Simulation summary

Crystal; Symmetry; System; Theory; Remark; Result; measured
TiSc2SiO7; Cm; (010) facet, film 13.0 angstroms in thickness; PBEsol; -; electron affinity χ 2.50 eV; -
SnGe4Si; P3m1; neutral antisite Ge on the Si sublattice (Ge_Si), pure-element reservoirs, 24-atom supercell; PBE; doubtful: it includes the strain energy of another functional's geometry; defect formation energy -0.05 eV; -
SnCuAgSe3; Cm; (010) facet, film 4.1 angstroms in thickness; PBE; -; E_vac − E_VBM 5.07 eV; -
WNbS3Te; P3m1; Ta substituting for Nb, 1 in 4; r²SCAN+rVV10; doubtful: it includes the strain energy of another functional's geometry; substitution energy E_sub 0.12 eV; -
L12 MgAg3; Pm-3m; (111) facet, film 4.8 angstroms in thickness; PBE; doubtful: the k-mesh, or the interpolation on it, may be too coarse; surface energy per unit area 0.72 J/m^2; -
Li2PdO2; Immm; N substituting for O, 4.17% N; r²SCAN0; -; "calculated max. energy gap near E_F 3.478 eV; calculated energy separation between the highest filled and lowest empty states 3.478 eV; total magnetic moment per cell 1 μB; max. atomic spin moment m_s 0.552 μB"; -
Al3P2As; I-4m2; (100) facet, film 5.9 angstroms in thickness; vdW-DF-C09; -; electron affinity χ 5.09 eV; -
GaInNSb; P3m1; -; MACE-MPA-0 (machine-learned potential); without LO-TO splitting; ω_max(Γ) 457 1/cm; -
In2AgRbBr8; P-1; -; PBEsol+D3(BJ); -; ΔE_f -1.22 eV per atom; -
ZnHgSeTe; P3m1; (11-20) facet, film 4.3 angstroms in thickness; LDA; -; calculated lowest direct bandgap 2.452 eV; -
Nb2Ta2CN3; Cmm2; -; PBE; -; V/N 11.1 A^3/atom; -
Zr4C3N; R-3m; substitutional B impurity at the C site (B_C) (site 1 of 2), dopant: B, 8.33%; PBE; -; N(E) within ~0.4 eV of E_F 0.174 states/eV per atom; -
open-framework Si (Si24); Cmcm; neutral Si vacancy (site 1 of 3), 36-atom cell; r²SCAN; doubtful: the moment doesn't fit the electron count, so bands are partly filled on this k-mesh; calculated energy separation between the highest filled and lowest empty states 0.000 eV; -
Cu2NCl; C2; (100) facet, film 9.5 angstroms in thickness; PBEsol; -; "average nearest-neighbor distance 1.882 angstrom; film thickness (nucleus to nucleus) 8.870 angstrom; shortest interatomic distance 1.748 angstrom"; -
orthorhombic WTe2; -; -; PBE+D3(BJ); -; V/N 24.5 A^3/atom; -
δ-WN; -; -; PBE; -; N(E) within ~0.4 eV of E_F 0.529 states/eV per atom; -
Mn2FeNi; P4/mmm; -; MACE-MPA-0 (machine-learned potential); -; "G_H 65.60 GPa; E_Hill 169.7 GPa; elastic modulus C11 161.6 GPa; elastic modulus C12 130.8 GPa; elastic modulus C13 113.8 GPa; elastic modulus C33 191.2 GPa"; -
beta-Sn; I41/amd; -; PBE; -; N(E) within ~0.4 eV of E_F 0.505 states/eV per atom; -
GeSiN2O; -; (100) film, about 10 Å thick (on the ordered crystal's own axes), with As for the outermost N; PBE0@PBE; -; calculated lowest direct bandgap 3.058 eV; -
ZnSb2O6; P42/mnm; (100) surface, 4.7 Å film; rev-vdW-DF2; doubtful: it includes the strain energy of another functional's geometry; surface energy per unit area 1.15 J/m^2; -
Ta2O5; Cmmm; (100) surface, 5.8 Å film; MACE-MPA-0 (machine-learned potential); -; surface energy per unit area 0.60 J/m^2; -
Ga4Se3S; P3m1; substitutional Hg impurity at the Ga site (Hg_Ga) (site 2 of 8), dopant: Hg, 12.5%; HSE06; doubtful; "total magnetic moment per cell 0.200 μB; max. atomic spin moment m_s 0.063 μB"; -
Sb2Te3; Immm; (100) surface, 6.5 Å film; PBEsol; -; "average nearest-neighbor distance 2.993 angstrom; film thickness (nucleus to nucleus) 5.792 angstrom; shortest interatomic distance 2.831 angstrom"; -
wurtzite BP; P63mc; (11-20) facet, film 4.8 angstroms in thickness; PET-OMat-S (machine-learned potential); -; surface energy per unit area 1.70 J/m^2; -
AlFe2Mn; Immm; neutral Al vacancy (V_Al), 32-atom supercell under +0.75% (100) biaxial strain ({110} of the parent cubic lattice); PBEsol; -; "mean radial displacement of the defect's first coordination shell (positive outward) -0.099 angstrom; greatest distance moved by any host atom 0.105 angstrom"; -
Ru2HgSi; P4/mmm; -; PBE; without LO-TO splitting; ω_max(Γ) 323 1/cm; -
CoP2; P21/c; -; B3LYP; -; calculated lowest direct bandgap 1.425 eV; band gap 0.34 eV (powder, temperature dependence of resistivity)
Cu2NiCo3; C2/m; (100) facet, film 6.2 angstroms in thickness; LDA; -; calculated bandgap energy 0.00 eV; -
SnPb2SeTe2; P-3m1; (10-10) facet, film 3.9 angstroms in thickness; LDA; -; work function Φ 4.41 eV; -
NiRuZrSi2; I-4m2; -; PBE; -; V/N 14.7 A^3/atom; -
ZnCdSe2; Cm; (010) facet, film 10.3 angstroms in thickness; LDA; -; E_vac − E_VBM 5.88 eV; -
NbTa3C4; P4/mmm; (110) facet, film 4.5 angstroms in thickness; PBE; -; work function Φ 3.31 eV; -